Task: estimate the DFT (PBEsol) result for Nb3CuRh2 [C2/m].
Answer: V/N 15 Å3/atom

Task: estimate the SCAN result for TaPd [P4/nmm] ([100] axis strained uniaxially by -1.6%).
Answer: V/N 16 Å3/atom

Task: estimate the DFT (PBEsol) result for Hg7Cu [Fmmm].
Answer: V/N 21 Å3/atom

Task: estimate the DFT (r2SCAN) result for MgTa2Ti [P4/mmm].
Answer: V/N 18 Å3/atom

Task: estimate the OFR2 result for CaMgAu2Sn [I-4m2].
Answer: V/N 22 Å3/atom

Q: What does r²SCAN+SOC give for D1a WNi4?
A: The V/N is 11 Å3/atom.
In the lab, WNi4 (I4/m) shows a volume of 11.67 Å³/atom (diffraction).

Task: estimate the PET-OMat-S (machine-learned potential) result for Ca6HfO8 [Fm-3m].
Answer: V/N 15 Å3/atom

Q: What does DFT (PBEsol) give for TaTi2Mo5 [I4/mmm]?
A: The V/N is 16 Å3/atom.

Q: What does PET-OMAD-S (machine-learned potential) give for Al4P2AsSb [Amm2]?
A: The V/N is 23 Å3/atom.

Task: estimate the PET-OMat-S (machine-learned potential) result for CaInAl [P-62m].
Answer: V/N 25 Å3/atom

Task: estimate the PET-OMat-S (machine-learned potential) result for LaYPtPd [F-43m].
Answer: V/N 23 Å3/atom

Task: estimate the PET-MAD-S 1.6 (machine-learned potential) result for Ba4Cd2Sb3P [Cm].
Answer: V/N 36 Å3/atom

Task: estimate the PET-MAD-S 1.6 (machine-learned potential) result for wurtsalt ZnZrN2 [P3m1] (-1.5% biaxial strain in the (0001) plane).
Answer: V/N 12 Å3/atom

Task: estimate the DFT (PBEsol) result for InAl3N2As2 [P3m1].
Answer: V/N 17 Å3/atom

Task: estimate the rSCAN result for CsRbLi2I4 [Imm2] (under biaxial strain of -1% in the (100) plane).
Answer: V/N 41 Å3/atom

Q: What does PET-OMat-S (machine-learned potential) give for YAgNiGe2 [I-4m2]?
A: The V/N is 18 Å3/atom.

Task: estimate the rev-vdW-DF2 result for WSSe [P-3m1] (-0.8% biaxial strain in the (0001) plane).
Answer: V/N 19 Å3/atom

Q: What does DFT (r2SCAN) give for Zr4Ti4SiGe3 [I4mm]?
A: The V/N is 18 Å3/atom.

Q: What does MS2 give for zinc-blende gallium arsenide [F-43m]?
A: The V/N is 23 Å3/atom.
Experiment gives it a volume of 22.59 Å³/atom (diffraction).

Task: estimate the PET-OMat-S (machine-learned potential) result for Fe2NiZnC [P4/mmm].
Answer: V/N 11 Å3/atom

Q: What does hybrid DFT (HSE06) give for Ba3In2As3P [C2] (at 2 gigapascals)?
A: The V/N is 30 Å3/atom.

Q: What does DFT (r2SCAN) give for Mg2Pb2SnS5 [R3m] ([0001] axis strained uniaxially by +1.2%)?
A: The V/N is 23 Å3/atom.

Task: estimate the rev-vdW-DF2 result for HfZrSe3Te [P3m1] ([1-100] axis strained uniaxially by -2.25%).
Answer: V/N 26 Å3/atom

Q: What does DFT (r2SCAN) give for HfIrCu [Cmcm]?
A: The V/N is 16 Å3/atom.

Task: estimate the vdW-DF3-opt1 result for PbHfO3 [C2/m].
Answer: V/N 15 Å3/atom
Experiment gives PbHfO3 (Pbam) a volume of 13.97 Å³/atom (diffraction).

Task: estimate the r²SCAN+D3(BJ) result for CsCl-type YAl.
Answer: V/N 23 Å3/atom

Q: What does hybrid DFT (HSE06) give for In4AlPAs4 [Imm2] (at 4.5 gigapascals)?
A: The V/N is 25 Å3/atom.

Q: What does DFT (r2SCAN) give for CaAgSb [P63mc]?
A: The V/N is 25 Å3/atom.
In the lab, CaAgSb (Pnma) shows a volume of 24.75 Å³/atom (diffraction).

Q: What does PET-OMat-S (machine-learned potential) give for WCo2GeSi2 [P4mm]?
A: The V/N is 13 Å3/atom.

Q: What does r²SCAN+rVV10 give for Sc2FeAuC [P4/mmm] (at 4 gigapascals)?
A: The V/N is 15 Å3/atom.

Q: What does DFT (PBEsol) give for Sr2CaSe3 [P-3m1]?
A: The V/N is 28 Å3/atom.

Q: What does DFT (PBEsol) give for Hg2Cd4SeTe5 [P3m1]?
A: The V/N is 33 Å3/atom.